PBE run on CSi3 (R3m, No. 160), -1.5% [1-100] uniaxial strain finished: lattice constant a = 3.369 Å, lattice constant c = 17.79 Å, density = 2.722 g/cm³, mean distance to the nearest neighbour = 2.024 Å, shortest distance from Si to its first shell of neighbours = 1.917 Å, longest distance from Si to its first shell of neighbours = 2.350 Å
PBE+U run on Ag2F7FeZn (Ima2, No. 46) finished: lattice constant a = 10.62 Å, lattice constant b = 7.886 Å, lattice constant c = 7.448 Å
PBE+D3(BJ) run on InGaS2 (P-6m2), -2.4% uniaxial strain along [0001] finished: lattice constant a = 3.740 Å, lattice constant c = 15.34 Å, density = 4.445 g/cm³, mean distance to the nearest neighbour = 2.440 Å, shortest distance from Ga to its first shell of neighbours = 2.382 Å, longest distance from Ga to its first shell of neighbours = 2.441 Å
r2SCAN run on NbSi6Ta2 (C222, No. 21), under biaxial strain of +1% in the (001) plane finished: lattice constant a = 4.833 Å, lattice constant b = 8.372 Å, lattice constant c = 6.540 Å, density = 7.822 g/cm³, mean distance to the nearest neighbour = 2.569 Å, shortest distance from Si to its first shell of neighbours = 2.550 Å
PBE run on Ag3Pd3Sn2 (Pmm2, No. 25), under biaxial strain of +1% in the (001) plane finished: lattice constant a = 4.783 Å, lattice constant b = 5.986 Å, lattice constant c = 4.987 Å, density = 10.24 g/cm³, mean distance to the nearest neighbour = 2.846 Å, shortest distance from Sn to its first shell of neighbours = 2.827 Å
PBE run on B3CTi4 (Pm, No. 6), under biaxial strain of +2.4% in the (001) plane finished: lattice constant a = 4.646 Å, lattice constant b = 3.056 Å, lattice constant c = 5.997 Å, density = 4.601 g/cm³, mean distance to the nearest neighbour = 2.064 Å, shortest distance from B to its first shell of neighbours = 1.786 Å
PBE run on C5Hf4Zr (I4/mmm, No. 139), under biaxial strain of -1.5% in the (001) plane finished: lattice constant a = 3.246 Å, lattice constant c = 23.43 Å, density = 11.63 g/cm³, mean distance to the nearest neighbour = 2.296 Å, shortest distance from Zr to its first shell of neighbours = 2.296 Å, longest distance from Zr to its first shell of neighbours = 2.363 Å
LDA run on Ga5P2As3 (I-4m2), -0.8% biaxial strain in the (001) plane finished: lattice constant a = 3.878 Å, lattice constant c = 27.77 Å, density = 5.053 g/cm³, mean distance to the nearest neighbour = 2.373 Å, shortest distance from P to its first shell of neighbours = 2.351 Å, longest distance from P to its first shell of neighbours = 2.351 Å
PBEsol run on S2SeTeZn4 (P3m1, No. 156) finished: lattice constant a = 3.956 Å, lattice constant c = 13.00 Å, density = 5.016 g/cm³, mean distance to the nearest neighbour = 2.383 Å, shortest distance from Zn to its first shell of neighbours = 2.325 Å, longest distance from Zn to its first shell of neighbours = 2.618 Å
PBE run on laffittite (AgAsHgS3), under biaxial strain of +0.5% in the (001) plane finished: lattice constant a = 6.818 Å, lattice constant b = 11.57 Å, lattice constant c = 7.880 Å, density = 5.585 g/cm³, mean distance to the nearest neighbour = 2.378 Å, shortest distance from As to its first shell of neighbours = 2.285 Å; vs measured: AgAsHgS3 (Cc): a = 6.643, c = 7.732 Å (X-ray diffraction, on the paper's own axes); unstrained AgAsHgS3 (laffittite, Cc): density = 6.15 g/cm³ (calculated from lattice parameters, X-ray)
PBE run on GeMoSi5W2 (Cm, No. 8), under biaxial strain of +0.75% in the (001) plane finished: lattice constant a = 12.24 Å, lattice constant b = 4.626 Å, lattice constant c = 4.575 Å, density = 8.834 g/cm³, mean distance to the nearest neighbour = 2.617 Å, shortest distance from Si to its first shell of neighbours = 2.595 Å
PBE run on CuAu-I AlAs2Ga, under biaxial strain of +1.5% in the (110) plane finished: lattice constant a = 4.065 Å, lattice constant c = 5.822 Å, density = 4.258 g/cm³, mean distance to the nearest neighbour = 2.497 Å, shortest distance from Ga to its first shell of neighbours = 2.505 Å, longest distance from Ga to its first shell of neighbours = 2.505 Å